First-principles data

Calculations on Co1 Mn1 (space group Pm-3m) with DFT-r2SCAN yield a cell volume per atom of 11.5 Å³ per atom.

Calculations on orthorhombic ruthenium ditelluride with DFT-HSE06 yield a cell volume per atom of 22.5 Å³ per atom. Experiment gives RuTe2 (Pnnm) a volume of 22.66 Å³/atom (diffraction).

Calculations on tantalum disilicide (space group Fddd) with DFT-r2SCAN yield a lattice constant a of 4.768 Å, a unit-cell parameter b of 8.505 Å, a lattice parameter c of 8.612 Å, a ρ_calc of 9.020 g/cm³, an average distance from each atom to its closest neighbor of 2.533 Å and an average distance d_avg from Ta to the 10 nearest atoms of 2.719 Å. In experiments on TaSi2 (C40, P6222), the density is 9140 kg/m³.

Calculations on C1 N1 Ta1 Ti1 (space group P-6m2) with DFT-r2SCAN yield a net magnetic moment μ of 0.19 Bohr magnetons per atom.

With rVV10, we obtain for Ge1 Te3 Y1 (space group P-31m) a cell volume per atom of 34.3 Å³ per atom.

Calculations on tetragonal strontium tungstate with DFT-HSE06 yield a computed band gap of 5.95 eV.

Calculations on Be1 Cd4 S2 Te3 (space group R3m) with DFT-r2SCAN yield a ΔH_f of -0.61 eV atom⁻¹.

With r²SCAN+D3(BJ), we obtain for 1T-TiSe2 (space group P-3m1) (-2.4% uniaxial strain along [1-100]) an average Poisson strain of 0.572 %.